Calculated properties

formula; symmetry; case; theory; V/N [Å3/atom]; experimental value
AuCu2InSn4; P-3m1; -; r2SCAN meta-GGA; 22.0; -
CsSnSb; P63mc; -; DFT (PBEsol); 40.2; -
TaNb3As4; P21/m; at 3 GPa; DFT (PBEsol); 17.4; -
triclinic CuWO4; -; +2.4% isotropic strain within the (001) plane; PET-OMat-S (machine-learned potential); 12.1; unstrained CuWO4 (P-1): volume = 11.10 Å³/atom (diffraction)
L12 UPb3; -; -; DFT (PBEsol); 26.6; volume = 27.49 Å³/atom (diffraction)
C8H24Ga2N2; P21/c; -; PET-OMat-S+D3(BJ) (machine-learned potential); 8.9; -
Ga3AlSe3S; P3m1, trigonal; +1.5% isotropic strain within the (0001) plane; r2SCAN+D3(BJ); 24.3; -
Ir4ZnGa3; R-3m, rhombohedral; -; DFT (PBEsol); 13.6; -